First-principles data

formula; space group; system; method; remark; result; lab value
CsAuO; Cmcm; -; MACE-MPA-0 (machine-learned potential); doubtful: it relaxed to a cell whose proportions differ from the given one's by over 8%; volume per atom 34 A^3/atom; CsAuO (I4/mmm): volume = 26.54 Å³/atom (diffraction)
K2MnBr4; I4/mmm; on the lattice of Rb2MnBr4; r2SCAN+rVV10; -; maximum spin magnetic moment on a single atom 4.611 Bohr magnetons; -
Ti5SnSi2; I4/mcm; -; SevenNet-0 (machine-learned potential); -; lowest optical-branch frequency at the BZ center (negative for an imaginary mode) 99.63 1/cm; -
C2H12F6N6Ti; C2/m; +1.2% biaxial strain in the (001) plane; evGW@r2SCAN; -; calculated VBM–CBM gap 8.9 eV; -
BiF3; Cmcm; -; HSEsol; -; "photon energy at which the absorption coefficient reaches 10 μm⁻¹ 6.641 eV; absorption index k at 589 nm 0.000"; -
ordered Cd0.5Zn0.5S; Pna21; -; DFT-HSE06; -; volume per atom 23 A^3/atom; -
SrMnRhAs2; F222; -; MS-B86bl; -; magnetization M 0.0 μ_B/atom; -
silica; P6322; -0.8% uniaxial strain along [0001]; rigid-ion Morse (force field); doubtful; volume per atom 17 A^3/atom; unstrained SiO2 (P3221): volume = 12.56 Å³/atom (298 K, diffraction)
ordered Na2Al0.5Ga0.5F5; C2/m; +1.8% shear strain between [100] and [010]; CAM-B3LYP; -; "photon energy at which the absorption coefficient reaches 10 μm⁻¹ 12.26 eV; optical reflectance for 589 nm light 1.382 %; real part of the complex refractive index at 589 nm 1.266; absorption index k at 589 nm 0.000; real part of the complex refractive index at 193 nm 1.292; absorption index k at 193 nm 0.000"; -
Hf3WCo2Ge3; Amm2; -; DFT-PBEsol; -; calculated VBM–CBM gap 0.0 eV; -
CdIn4P4S; R3m; -1% biaxial strain in the (0001) plane; DFT-PBEsol; -; "direction-averaged hole mass m_h (harmonic mean) 0.145 mₑ; E(ε) − E(0) 2.212 meV per atom; mean in-plane stress (negative in compression) -1.354 GPa"; -
RbAuS2; Cmcm; -; DFT-PBEsol; -; E_form -0.6 eV atom⁻¹; -
Li2Ge2Te3; C2/m; -; PET-MAD-S 1.6 (machine-learned potential); -; bulk modulus B_0 22 GPa; -
InSbSe2; P4/mmm; -; optPBE-vdW; -; E_form -0.3 eV atom⁻¹; -
molybdenum trichloride; Pm-3m; at 1.5 GPa; DFT-PBEsol; -; volume per atom 26 A^3/atom; MoCl3 (C2/c) at ambient pressure: volume = 22.32 Å³/atom (diffraction)
SrRh6Sn3As; P-6m2; -; DFT-r2SCAN; -; "cell parameter a 7.506 angstrom; c lattice constant 4.011 angstrom; density 9.638 g/cm^3; mean distance to the closest neighbouring atom 2.618 angstrom; shortest center-to-vertex distance in the As coordination polyhedron 2.483 angstrom; longest As–neighbour distance in the first coordination sphere 2.570 angstrom"; -